formula; space group; system; functional; remark; result; measured
monoclinic Y2GeO5; No. 15; temperature: 300; r2SCAN; -; "lattice thermal conductivity along the most conductive direction at 300 K (BTE, r2SCAN) 3.36 W/(m K); directionally averaged lattice thermal conductivity κl at 300 K for a monoisotopic composition (Peierls–Boltzmann equation, r2SCAN) 3.23 W/(m K); relative weight of four-phonon processes in the scattering of heat-conducting phonons at 300 K (r2SCAN Boltzmann transport) 8.2 %; phonon MFP at 50% of cumulative κL at 300 K from the Boltzmann transport equation with r2SCAN 21.2 nm; BTE-calculated LTC along the a axis at 300 K using r2SCAN 3.28 W/(m K); lattice thermal conductivity along the b axis at 300 K (BTE, r2SCAN) 3.36 W/(m K)"; -
orthorhombic MgCd2O3; No. 36; -; r2SCAN; -; bulk modulus K 111 GPa; -
trigonal Nd2O2S; No. 164; -; r²SCAN+rVV10; -; ΔEf -3.42 eV atom⁻¹; formation enthalpy -1734 kJ/mol (powder, average of compiled experimental values)
orthorhombic Ni8Ge2B3; No. 59; -; r2SCAN; -; "ρ_calc 8.40 g/cm³; formation energy with respect to competing phases -22 meV atom⁻¹; cohesive energy 5.19 eV atom⁻¹; DOS at the Fermi level 0.24 per eV per atom"; -
Ti2GeC MAX phase; -; -; r²SCAN, quasi-harmonic to first order; -; "αV/3 at 300 K (r2SCAN) 8.1 ppm/K; average linear thermal expansion coefficient from 300 to 1000 K calculated with r2SCAN 9.33 ppm/K; thermodynamic Gruneisen parameter γth at T = 300 K from the r2SCAN meta-GGA 1.58; r2SCAN thermal pressure coefficient at 300 K 3.96 MPa/K"; linear thermal expansion coefficient 10.3 10⁻⁶/K (211 MAX phase, along a, high-temperature diffraction)
tetragonal PuIn2Sb; No. 123; -; r2SCAN; -; "largest atom-resolved magnetic moment 5.31 μ_B; spontaneous magnetization 0.00 T; abs(P(EF)) 0.00 %; lowest energy among non-FM spin configurations, referenced to FM -113 meV per magnetic atom"; -
hexagonal Sr5V3O13; No. 176; -; r2SCAN; without LO-TO splitting; top zone-centre optical mode 903 cm-1; -
ZrTa2O7; Pa-3; -; HSE06; -; V/N 19.8 Å^3/atom; -
wurtzite GaN; P63mc; -; HSE06; -; "lattice thermal conductivity along the most conductive direction at 300 K from the Boltzmann transport equation with HSE06 237.08 W/(m K); increase in lattice thermal conductivity on isotopic purification at 300 K (HSE06) 36.0 %"; -
monoclinic Ti8O2N3; No. 12; -; r²SCAN+DMFT at 600 K with no U on the anions; -; "conductivity spectral weight from 0 to 0.5 eV in DMFT, normalised to its band-theory value 97 %; visible light transmittance of a 10 nm metal film (DMFT) 24 %; solar absorptance αs of a planar surface (DMFT) 38.9 %; α(5000 nm) from DMFT 27.2 per μm; 5000 nm optical reflectivity within DMFT 84 %; Eg from paramagnetic DMFT optics 0.0 eV"; -
monoclinic NaScGe2O6; No. 15; -; r2SCAN; -; bulk modulus K 82 GPa; bulk modulus 79 GPa (single crystal, single-crystal X-ray diffraction in a diamond-anvil cell)
Pd6Ag3Sb; C2/m; -; r2SCAN; -; net magnetization 0.00 μB per atom; -
Ag2HgSiTe2Se2; C2; -; r²SCANh; -; computed band gap Eg 1.30 eV; -
aluminate sodalite Ca4Al6O12Te; -; -; r2SCAN; -; "rigidity modulus 31 GPa; Young modulus 83 GPa"; -
orthorhombic Ca2Ge; No. 62; (1 0 0) surface plane; r2SCAN; -; γ_surf 0.74 J/m²; -
monoclinic Mg2TiO4; No. 12; -; r2SCAN; -; bulk modulus K 147 GPa; Mg2TiO4 (alloy, Fd-3m): bulk modulus 175 GPa (synchrotron XRD in diamond-anvil cell to 14.9 GPa)
tetragonal AcFe4Al8; No. 139; -; r2SCAN; -; ΔEf -0.27 eV atom⁻¹; -
Ca2VO3; P-3m1; -; Boltzmann equation in r²SCAN+U; without scattering by spins; "lattice thermal conductivity anisotropy κ_max/κ_min at 300 K (r2SCAN+U, BTE) 1.11; lattice thermal conductivity along the least conductive direction at 300 K (BTE, r2SCAN+U) 24.15 W/(m K); average lattice thermal conductivity at 300 K (r2SCAN+U) 25.89 W/(m K)"; -
monoclinic CaGeTe2; No. 6; -; r²SCAN+rVV10, Reuss's bound at 300 K; -; KR (300 K, r2SCAN+rVV10) 33.3 GPa; -
orthorhombic ordered Mg0.75Hg0.25O; No. 31; -; r2SCAN; -; bulk modulus K 117 GPa; -
rhombohedral AuSiP; No. 160; -; r²SCAN+rVV10; -; V/N 20.0 Å^3/atom; -
rhombohedral CoTi3S6; No. 148; -; r2SCAN; -; computed band gap Eg 0.00 eV; Co0.3333TiS2 (alloy): band gap 0 eV (a metal, no gap)
Sc2SbO; Pmmn; -; r2SCAN; -; "ρ_calc 5.24 g/cm³; formation energy with respect to competing phases 45 meV atom⁻¹; cohesive energy 5.53 eV atom⁻¹; DOS at the Fermi level 0.40 per eV per atom"; -
X2-Y2SiO5; No. 15; -; r2SCAN; -; net magnetization 0.00 μB per atom; -